Simulation summary

Crystal; Symmetry; Case; Method; Remark; Volume [Å³/atom]; expt.
V2O5 (vanadium pentoxide); Pnma; -; PET-OMat-S (machine-learned potential); -; 14.4; V2O5 (Pmmn): volume = 12.91 Å³/atom (diffraction)
B2PAs; I-42d; -; PET-MAD-S 1.6 (machine-learned potential); -; 12.6; -
Rb2ZrBr6; Fm-3m; -; PBEsol; -; 33.2; -
CuGeF4; C2/c; at 9 gigapascals; MACE-MPA-0 (machine-learned potential); -; 12.0; -
Ti3AuIn2; P4/mmm; biaxial ε_∥ = +3%, (001) plane; rMS-RPBEl; -; 18.8; -
Pt2Al; Pnma; +1.2% biaxial strain in the (010) plane; r2SCAN; -; 14.8; -
PbSnTe2; P4/mmm; -; PET-OMAD-S (machine-learned potential); -; 32.3; -
HfZrTiN3; Cm; -; PET-MAD-S 1.6 (machine-learned potential); -; 11.1; -
Mn3Fe2Co2; R3m; +0.5% biaxial strain in the (0001) plane; SevenNet-0 (machine-learned potential); -; 10.8; -
LaRu2Si; Cmcm; at 8 gigapascals; PBEsol; -; 17.6; -
CaSc2O4; Pnma; at 20 GPa; PET-MAD-S 1.6 (machine-learned potential); -; 10.5; CaSc2O4 (Pnma) at ambient pressure: volume = 11.80 Å³/atom (diffraction)
C2H4S2; Pna21; at 1.5 gigapascals; r2SCAN+D3(BJ); -; 12.1; -
Mn3Sn; P63/mmc; -; PBEsol; -; 13.2; -
Cs2I3BrF2; I4mm; -; PET-MAD-S 1.6 (machine-learned potential); -; 37.7; -
Ba3Fe2PbO9; P-3m1; -; SevenNet-l3i5 (machine-learned potential); not the ground state; 14.2; -
A15 Nb3Si; -; biaxial ε_∥ = +2.4%, (111) plane; LDA; -; 16.3; unstrained Nb3Si (Pm-3m): volume = 18.79 Å³/atom (diffraction)
Ta2O5 (tantalum pentoxide); C2/m; [001] axis strained uniaxially by +0.8%; PBEsol; -; 18.0; unstrained Ta2O5 (Pmmm): volume = 12.73 Å³/atom (diffraction)
rhombohedral graphite (C); R-3m; +1.2% uniaxial strain along [1-100]; SCAN+rVV10; -; 8.8; unstrained C (R-3m): volume = 8.74 Å³/atom (diffraction)
MoWO6; P4mm; [110] axis strained uniaxially by -2.4%; r2SCAN; -; 13.9; -
Mn6SSeTe4; P3m1; -; PBEsol; -; 27.7; -
Sr4MgZn3Ge4; C2/m; -; r2SCAN; -; 25.2; -
Pt2Ni3Pb4; P3m1; biaxial ε_∥ = -0.75%, (0001) plane; r2SCAN; -; 18.8; -
YSe (yttrium monoselenide); F-43m; -; LDA; -; 30.8; YSe (Fm-3m): volume = 23.76 Å³/atom (diffraction)
Ir2RhCu21; P2/m; -; PBEsol; -; 11.7; -
NbWOs6; P-3m1; -; PET-OMat-S (machine-learned potential); -; 15.0; -
PdCu2Si; Amm2; -; PET-OMat-S (machine-learned potential); -; 13.0; -
Cs2GeI4; I4/mmm; -; PBEsol; -; 45.3; -
Hf2Zr6ON; Fm-3m; [110] axis strained uniaxially by -0.5%; SevenNet-0 (machine-learned potential); -; 18.8; -
Cs3AsO2S2; Imm2; -; r2SCAN; -; 32.1; -
diamond-cubic Ge; Fd-3m; -; GFN1-xTB (tight binding); -; 24.4; volume = 22.64 Å³/atom (298 K, diffraction)
Hg2Cd3Se4Te; Imm2; biaxial ε_∥ = +1%, (100) plane; MACE-MPA-0 (machine-learned potential); -; 32.2; -
MnGeSe4; C2/m; spins alternating (001) planes; rVV10; -; 22.1; -